Simulation summary

* cubic Ca$_{3}$ZnO (space group Pm$\bar{3}$m, #221), +2% equibiaxial strain in (110): r2SCAN crystal density 2.934 g cm⁻³, mean nearest-neighbor separation 2.610 Å, min. O–1NN distance 2.414 Å, largest O–ligand distance in the first coordination shell 2.450 Å, ε$_{zz}$ (z normal to the (110) plane) -1.040 %
* Gd3HfO (space group P-4m2): PBEsol crystal density 10.11 g cm⁻³, mean nearest-neighbor separation 2.588 Å, a 4.782 Å, c lattice constant 4.784 Å, ⟨d⟩ from the Hf site to its 12 NNs 3.382 Å
* tetragonal TiPd$_{3}$ (space group I4/mmm, #139): PBEsol crystal density 10.49 g cm⁻³, mean nearest-neighbor separation 2.739 Å, a 3.874 Å, c lattice constant 7.746 Å, ⟨d⟩ from the Ti site to its 12 NNs 2.739 Å
* tetragonal CeLi$_{2}$In (space group P4/mmm, #123), 33% unlike-species pairs, P4/mmm ordering: PBEsol crystal density 5.485 g cm⁻³, mean nearest-neighbor separation 2.899 Å
* orthorhombic NiSi$_{2}$ (space group Pnnm, #58): r2SCAN crystal density 4.728 g cm⁻³, mean nearest-neighbor separation 2.306 Å, a 5.533 Å, cell length b 5.597 Å, c lattice constant 2.606 Å, ⟨d⟩ from the Ni site to its 8 NNs 2.391 Å [expt.: NiSi2 (cubic, Fm-3m): density = 4.803 g/cm³]
* double perovskite Ba$_{2}$GdSbO$_{6}$: PBEsol crystal density 7.127 g cm⁻³, mean nearest-neighbor separation 2.219 Å, a 8.460 Å, ⟨d⟩ from the Gd site to its 6 NNs 2.234 Å [expt.: density = 7.054 g/cm³, a = 8.48 Å (300 K, synchrotron powder XRD)]
* tetragonal FeRhO$_{4}$ (space group I4$_{1}$md, #109): PBEsol crystal density 6.535 g cm⁻³, mean nearest-neighbor separation 1.861 Å, a 6.189 Å, c lattice constant 5.911 Å, ⟨d⟩ from the Rh site to its 6 NNs 1.938 Å
* Ti3VMo4Pd4 (space group Amm2): r2SCAN crystal density 9.112 g cm⁻³, mean nearest-neighbor separation 2.623 Å